Compound; Space group; System; experiment; Theory; Result
triclinic C₉H₅N; P-1; at 1 GPa; -; SCC-DFTB+LJ (tight binding); theoretical lowest direct band-gap energy E_dir 3.644 eV
monoclinic ordered Ba₀.₅Sr₀.₅Nb₂O₆; P2/m; +1.2% biaxial strain in the (100) plane; unstrained Ba0.5Sr0.5Nb2O6 (alloy, P4bm): smallest direct gap = 4.4 eV (photoelectrolysis quantum efficiency); LAK; theoretical lowest direct band-gap energy E_dir 3.620 eV
orthorhombic ordered In₀.₆Ga₀.₄As₀.₆Sb₀.₄; Imm2; -; -; hybrid DFT (HSE06); theoretical lowest direct band-gap energy E_dir 0.195 eV
alpha-tungsten(VI) oxide; P4/nmm; -; WO3 (P21/c): smallest direct gap = 3.5 eV (direct optical gap, photoelectrochemical); N12-SX; theoretical lowest direct band-gap energy E_dir 1.998 eV
orthorhombic lead carbonate (PbCO₃); Pmmn; -; PbCO3 (Pnma): band gap = 4.4 eV; DFT (r2SCAN); theoretical lowest direct band-gap energy E_dir 4.110 eV
triclinic Pb₄H₆Cl₁₀Si₄; P-1; at 1.5 GPa; -; r2SCAN+rVV10; theoretical lowest direct band-gap energy E_dir 2.119 eV
tetragonal MgHF; P4/nmm; -; -; TPSS; theoretical lowest direct band-gap energy E_dir 1.951 eV
triclinic C₁₆H₄Cl₄N₄; P-1; +1% biaxial strain in the (001) plane, other dimensions held; -; PBE0; theoretical lowest direct band-gap energy E_dir 3.040 eV
monoclinic SrGe₂I₆; C2/m; +1% biaxial strain in the (001) plane; -; rev-vdW-DF2; theoretical lowest direct band-gap energy E_dir 2.349 eV
monoclinic ordered Pb₂ZnS₁.₅Se₁.₅; C2/m; -; -; HSEsol; theoretical lowest direct band-gap energy E_dir 0.767 eV
rhombohedral lutetium sulfide (Lu₂S₃); R-3m; +2% biaxial strain in the (0001) plane; -; N12-SX; theoretical lowest direct band-gap energy E_dir 3.548 eV
NaNbO3; P4mm; -; NaNbO3 (Pbcm): smallest direct gap = 4.45 eV (295 K, spectroscopic ellipsometry); DD-RSH-CAM; theoretical lowest direct band-gap energy E_dir 5.074 eV
cinnabar-type mercury selenide; -; -; HgSe (F-43m): band gap = 0.0 eV (zero-gap material); DD-r2SCANH; "theoretical lowest direct band-gap energy E_dir 1.493 eV; median optical excitation energy 4.218 eV"
cubic ordered Ba₀.₅Ca₀.₅Sc₂O₄; F-43m; -; -; evGW0@r2SCAN; theoretical lowest direct band-gap energy E_dir 6.418 eV
monoclinic ordered In₀.₅Al₀.₅P₀.₇₅Sb₀.₂₅; Cm; on the lattice of Ga2Al2P3Sb; -; GAM; theoretical lowest direct band-gap energy E_dir 0.814 eV
α-KrF2; I4/mmm; at 1.5 GPa; -; DD-RSH-CAM; theoretical lowest direct band-gap energy E_dir 8.741 eV
C6H4ClNO; P21; -; -; DFT (r2SCAN); theoretical lowest direct band-gap energy E_dir 0.892 eV
triclinic C₁₄H₁₄B₂N₂O₁₂Pt; P-1; -; -; DSH; theoretical lowest direct band-gap energy E_dir 5.395 eV
triclinic KB₃S₅; P1; -; -; DFT-PBEsol; theoretical lowest direct band-gap energy E_dir 2.491 eV
monoclinic Ba₂CaB₂Se₆; C2/m; -; -; r2SCAN0; theoretical lowest direct band-gap energy E_dir 3.534 eV
monoclinic beryllium diphosphide (BeP₂); P2₁/c; -; -; hybrid DFT (HSE06); theoretical lowest direct band-gap energy E_dir 1.806 eV
trigonal sulfur (S); P3₂21; at 1 GPa; -; evGW0@r2SCAN; theoretical lowest direct band-gap energy E_dir 4.049 eV
rhombohedral MgPbSSe; R3m; -; -; DFT (LDA); theoretical lowest direct band-gap energy E_dir 0.998 eV
tetragonal ordered MgTiIrIn₀.₅Al₀.₅; P-4m2; -; -; hybrid DFT (HSE06); "theoretical lowest direct band-gap energy E_dir 1.553 eV; median optical excitation energy 3.507 eV"